DFT results

crystal & space group & system & functional & remark & result & experiment \\
\hline
BaCu$_2$AlS$_4$ & I-42m, No. 121 & - & vdW-DF-C09 & - & formation energy -1.13 eV atom⁻¹ & - \\
Mg$_2$Sn$_2$P$_3$As & C2, No. 5 & (001) biaxial strain, ε = +0.75% & PBEsol+D3(BJ) & - & total energy per atom referenced to zero strain 0.768 meV/atom; mean in-plane stress (negative in compression) 0.661 GPa & - \\
Sn$_3$Si$_6$C & Imm2, No. 44 & (001) biaxial strain, ε = +2% & rev-vdW-DF2 & - & volume per atom 22.8 Å³/atom & - \\
CaO (calcia) & P6$_3$/mmc, No. 194 & - & DD-PBE0 & - & computed VBM–CBM gap 5.84 eV & CaO (Fm-3m): band gap 6.9 eV (direct, optical) \\
NbRu2 & I4/mmm & - & PET-OMat-S (machine-learned potential) & - & formation energy -0.02 eV atom⁻¹ & - \\
Cu3N & Pm-3m & - & DFT-LDA & without LO-TO splitting & ω$_{max}$(Γ) 710 cm^-1 & Cu3N (cubic anti-ReO3, Pm-3m): highest zone-centre phonon 629.1 cm⁻¹ (film, FTIR reflectivity and transmissivity) \\
BaSi$_6$N$_8$O & Imm2, No. 44 & - & AM05 & - & computed VBM–CBM gap 4.27 eV & - \\
Ge$_5$Se$_6$ & C2/m, No. 12 & - & GGA-PBEsol & - & S-wave velocity of the polycrystalline material 2.127 km s⁻¹; θ$_D$ from the mean sound velocity 252.3 K & - \\